First-principles data

## BaIr₂Cu [R3m]
MACE-MPA-0 (machine-learned potential) results
remark: without LO-TO splitting
highest-frequency Γ mode without LO–TO splitting: 192 cm⁻¹

## Cu2SiS3 [Imm2]
GGA-PBEsol results
calculated smallest valence-to-conduction band gap at the same k-point: 0.206 eV
measured: Cu2SiS3 (Cc): band gap 2.56 eV (powder)

## W3IrPt2 [P4/mmm]
PET-OMat-S (machine-learned potential) results
minimum optical phonon frequency ω_min at the Γ point (imaginary modes negative): 69.82 cm⁻¹

## GaSi₅ [P6̄m2]
HSE12s results
calculated bandgap: 0.0 eV

## ZrTiNi [P4/nmm], on the lattice of ZrTiPd
BLYP results
DOS near EF (about ±0.2 eV): 1.407 states/eV per atom

## ScTi [P6̄m2], 1 + 1 superlattice
HSE results
DOS near EF (about ±0.4 eV): 0.871 states/eV per atom

## Pb3SnTe4 [P4/mmm]
GW (G₀W₀@r2SCAN) results
calculated smallest valence-to-conduction band gap at the same k-point: 0.660 eV

## ZnZr₃ [Pmm2]
rev-vdW-DF2 results
Fermi velocity averaged over the Fermi surface: 2.270 10⁵ m/s

## SrGa₂O₄ (strontium gallate) [Pnma]
GGA-PBEsol results
bulk elastic modulus: 168 GPa

## BaSrMg₂Ge₂ [P4mm]
GGA-PBEsol results
volume: 27 Å^3/atom

## Ga5P3Sb2 [I-4m2]
PET-OMat-S (machine-learned potential) results
formation enthalpy: -0.2 eV atom⁻¹

## B2NP [R3m]
GFN1-xTB (tight binding) results
elastic Debye temperature θD: 1178 K